Calculations on the Sb(Sc) defect (site 1 of 2) in Na2LiSc3S6 (#10) (1 out of 6) with GGA-PBE yield an a-axis length of 6.449 angstrom, a lattice constant b of 3.838 angstrom, a lattice parameter c of 9.279 angstrom, a ⟨d⟩ from the doped site to its 6 NNs of 2.765 angstrom and a ΔV/V (per-atom volumes) of 2.590 %.
With GGA-PBE, we obtain for monoclinic cesium hydrogen sulfate an a-axis length of 8.404 angstrom, a lattice constant b of 5.988 angstrom, a lattice parameter c of 11.32 angstrom and a lattice angle β of the conventional cell of 120.1 degrees. In the lab, it shows a = 7.781, b = 8.147, c = 7.722 Å (single crystal, single-crystal X-ray diffraction, on the paper's own axes).
With GGA-PBE, we obtain for TaNbC2 (P-6m2) an a-axis length of 3.051 angstrom, a lattice parameter c of 5.754 angstrom, a mass density of 10.67 g/cm3, a nearest-neighbor distance averaged over all atoms of 2.273 angstrom and a minimum atomic pair distance r_min of 2.272 angstrom.
Calculations on TiNiGeV (Pmn21) with GGA-PBEsol yield an a-axis length of 4.190 angstrom, a lattice constant b of 5.016 angstrom, a lattice parameter c of 5.101 angstrom, a mass density of 7.130 g/cm3, a nearest-neighbor distance averaged over all atoms of 2.502 angstrom and a minimum atomic pair distance r_min of 2.461 angstrom.
With GGA-PBEsol, we obtain for the Hf(Sc) defect in ordered Sc0.5In0.5N (#166) (1 out of 7) an a-axis length of 3.246 angstrom, a lattice parameter c of 15.70 angstrom, a ⟨d⟩ from the doped site to its 6 NNs of 2.212 angstrom and a ΔV/V (per-atom volumes) of 0.534 %.
Calculations on Cl substituting for O (site 1 of 2) in CaPbMo2O8 (I-4) (12.5% Cl) with r²SCAN yield an a-axis length of 5.498 angstrom, a lattice parameter c of 12.46 angstrom, an avg. dopant–NN distance of 2.438 angstrom and a ΔV/V (per-atom volumes) of 11.92 %.
Calculations on the Bi(Sn) defect in CZTSe (#121) (1 out of 4) with GGA-PBE yield an a-axis length of 5.798 angstrom, a lattice parameter c of 11.55 angstrom, a ⟨d⟩ from the doped site to its 4 NNs of 2.787 angstrom and a ΔV/V (per-atom volumes) of 1.083 %.
With GGA-PBEsol, we obtain for the Sb(Hg) defect in ordered Cd0.5Hg0.5S0.5Se0.5 (#160) ((0001) biaxial strain ε_∥ = -3% (ordered-cell indexing), 1 of 7 sublattice sites) an a-axis length of 4.110 angstrom, a lattice parameter c of 21.83 angstrom, a ⟨d⟩ from the doped site to its 4 NNs of 2.670 angstrom and a ΔV/V (per-atom volumes) of 2.466 %.
With GGA-PBEsol, we obtain for TaFeSb (#119) (ε_biaxial = -0.5%, strain plane (001) in the ordered-cell basis) an a-axis length of 4.142 angstrom and a lattice parameter c of 5.907 angstrom.
With GGA-PBE, we obtain for a (11-20) slab of HfWC (slab thickness of about 8 Å) an a-axis length of 5.030 angstrom, a lattice constant b of 5.407 angstrom, a nearest-neighbor distance averaged over all atoms of 2.115 angstrom and a separation of the outermost nuclei along the surface normal of 6.332 angstrom.
Calculations on the Zn(Si) defect (4-fold site) in ThRhSi3 (#107) (1 out of 15) with r²SCAN yield an a-axis length of 4.254 angstrom, a lattice parameter c of 9.751 angstrom, a ⟨d⟩ from the doped site to its 4 NNs of 2.545 angstrom and a ΔV/V (per-atom volumes) of 0.495 %.
With GGA-PBEsol, we obtain for the Nb(W) defect in ordered W0.5Mo0.5O3 (#103) (1 out of 4) an a-axis length of 5.323 angstrom, a lattice parameter c of 7.953 angstrom, a ⟨d⟩ from the doped site to its 5 NNs of 1.926 angstrom and a ΔV/V (per-atom volumes) of 4.560 %.